Simulation summary

Hf3Mn2Ag (space group P4/mmm) by SG4 => average volume per atom 17 A^3/atom
C6Cl4O2 (space group P21/c), +3% biaxial strain in the (001) plane by CHGNet 0.3.0+D3(BJ) (machine-learned potential) (remark: doubtful: it relaxed to a cell whose proportions differ from the given one's by over 8%) => average volume per atom 16 A^3/atom; vs measured: unstrained C6Cl4O2 (P21/c): volume = 17.01 Å³/atom (100 K, diffraction)
Zr3InN (space group Pm-3m), -3% [001] uniaxial strain by PBEsol => average volume per atom 18 A^3/atom
Fe3Al5 (space group P4/mmm) by PBEsol => average volume per atom 12 A^3/atom